Computed values

When CdI2-type GeSe$_{2}$ (keeping the SnSe$_{2}$ lattice) is calculated with optB88-vdW (remark: without LO-TO splitting), the ω$_{max}$(Γ) is 230 1/cm.

When CrNbN2 (P-6m2) is calculated with MACE-MPA-0 (machine-learned potential) (remark: without LO-TO splitting), the ω$_{max}$(Γ) is 489 1/cm.

When Fe$_{2}$CoPd$_{2}$Ni$_{3}$ (C2/m) (-0.8% (010) biaxial strain) is calculated with GGA-PBEsol, the lattice parameter a is 8.789 angstrom, the length of lattice vector b is 5.166 angstrom, the c lattice constant is 5.031 angstrom, the volumetric mass density is 9.910 g/cm3, the average nearest-neighbor distance ⟨d$_{NN}$⟩ is 2.516 angstrom and the d$_{min}$(Pd–first shell) is 2.516 angstrom.

We ran PET-MAD-S 1.6 (machine-learned potential) on AlVGe$_{2}$ (R3m) and found that its shear modulus (VRH average) is 10.54 GPa, its polycrystalline Young's modulus (Hill) is 30.00 GPa, its elastic stiffness c11 is 101.9 GPa, its elastic stiffness c12 is 82.51 GPa, its elastic stiffness c13 is 29.42 GPa and its elastic stiffness c33 is 109.0 GPa.

When unstrained Ge (4-layer polytype, P63/mmc) is measured, the highest zone-centre phonon is 299 cm⁻¹ (powder, Raman). We ran GGA-PBEsol on 2H-Ge (-0.75% [11-20] uniaxial strain) (remark: without LO-TO splitting) and found that its ω$_{max}$(Γ) is 292 1/cm.

In the lab, unstrained MoP (P-6m2) shows a volume of 14.35 Å³/atom (diffraction). When hexagonal MoP (-3% (0001) biaxial strain) is calculated with GGA-PBEsol, the average volume per atom is 13.6 A^3/atom.

We ran r2SCAN0 on HgMnS2 (Cm) and found that its largest single-site spin moment (m$_{max}$) is 4.457 Bohr magnetons.

When ordered In$_{0.5}$Al$_{0.5}$P$_{0.5}$Sb$_{0.5}$ (Pmm2) (+2.4% [001] uniaxial strain) is calculated with PBEsol+D3(BJ), the energy relative to the unstrained structure is 2.523 meV per atom and the stress along the uniaxial loading direction (positive for tension) is 1.351 GPa.

Experiment gives unstrained InAs (F-43m) a volume of 27.79 Å³/atom (diffraction). We ran SevenNet-0 (machine-learned potential) on wurtzite InAs (+0.5% (0001) biaxial strain) and found that its average volume per atom is 29.8 A^3/atom.

When Al$_{3}$V$_{3}$N$_{8}$ (P-6) (-1.6% [1-100] uniaxial strain) is calculated with GGA-PBEsol, the energy relative to the unstrained structure is 1.027 meV per atom and the stress along the uniaxial loading direction (positive for tension) is -1.587 GPa.

We ran r²SCAN on Hf$_{2}$NbN$_{3}$ (I4/mmm) (remark: doubtful: it includes the strain energy of another functional's geometry) and found that its formation enthalpy is -1.70 eV per atom.

When NiPt (R-3m) is calculated with GGA-PBE, the volumetric mass density is 15.54 g/cm3, the average nearest-neighbor distance ⟨d$_{NN}$⟩ is 2.641 angstrom, the lattice parameter a is 2.714 angstrom, the c lattice constant is 12.76 angstrom and the average distance from the Pt site to its 12 nearest neighbors is 2.677 angstrom.

When GePbCSn (Pmm2) is calculated with SevenNet-0 (machine-learned potential) (remark: doubtful: it relaxed to a cell whose proportions differ from the given one's by over 8%), the incompressibility is 56 GPa.

When VNbC$_{2}$ (P4/mmm) (keeping the TaNbC$_{2}$ lattice) is calculated with GGA-PBE, the electronic density of states near the Fermi level (within about 0.2 eV) is 0.601 states/eV per atom, the mean Fermi speed is 4.478 10⁵ m/s, the shear modulus (VRH average) is 159.1 GPa, the polycrystalline Young's modulus (Hill) is 376.4 GPa, the elastic stiffness c11 is 413.3 GPa and the elastic stiffness c12 is 98.67 GPa.

We ran MACE-MPA-0 (machine-learned potential) on Y$_{2}$Zr$_{3}$Al$_{3}$ (Amm2) (+1% (010) biaxial strain) (remark: doubtful: it relaxed to a cell whose proportions differ from the given one's by over 8%) and found that its energy relative to the unstrained structure is 0.401 meV per atom and its average in-plane stress (σ$_{xx}$ + σ$_{yy}$)/2 (tensile > 0) is 0.295 GPa.

When GeSc2SeTe3 (Imm2) is calculated with AM05 (remark: doubtful: the gap is so narrow that the bands may be inverted), the electron band mass is 0.45 m_0.

We ran GGA-PBEsol on PtNiSi4 (R-3m) and found that its formation enthalpy is -0.45 eV per atom.

When a sheet of ZrSe2 is calculated with PET-OMat-S (machine-learned potential) (remark: without LO-TO splitting), the ω$_{max}$(Γ) is 249 1/cm.

As measured, CsI (Pm-3m) has a volume of 47.62 Å³/atom (diffraction). When rocksalt CsI is calculated with MACE-MPA-0 (machine-learned potential), the average volume per atom is 58.1 A^3/atom.

When Pb$_{2}$SnTiO$_{6}$ (P4mm) (input geometry with Cm symmetry) is calculated with HSE, the computed band gap E$_{g}$ is 3.49 eV.

We ran GGA-PBE on ordered Al$_{0.75}$Ga$_{0.25}$Sb$_{0.5}$As$_{0.5}$ (Fmm2) and found that its volumetric mass density is 4.213 g/cm3, its average nearest-neighbor distance ⟨d$_{NN}$⟩ is 2.559 angstrom, its lattice parameter a is 8.455 angstrom, its length of lattice vector b is 8.465 angstrom, its c lattice constant is 11.98 angstrom and its average distance from the Sb site to its 4 nearest neighbors is 2.657 angstrom.

In experiments on CdS (P63mc), the volume is 25.12 Å³/atom (diffraction). When greenockite (CdS) is calculated with WC, the average volume per atom is 24.7 A^3/atom.

When ordered Mg$_{0.5}$Zn$_{0.5}$O (P3m1) (+1% (0001) biaxial strain) is calculated with GGA-PBE, the min. optical phonon freq. at Γ (imag. as negative) is 132.4 1/cm and the direction-averaged optical dielectric constant is 3.793.

In experiments on In3SbP2 (alloy, F-43m), the highest zone-centre phonon is 295 cm⁻¹ (film, room-temperature Raman scattering). When In3SbP2 (I-4m2) (-1% biaxial strain in the (110) plane) is calculated with r²SCAN (remark: without LO-TO splitting), the ω$_{max}$(Γ) is 305 1/cm.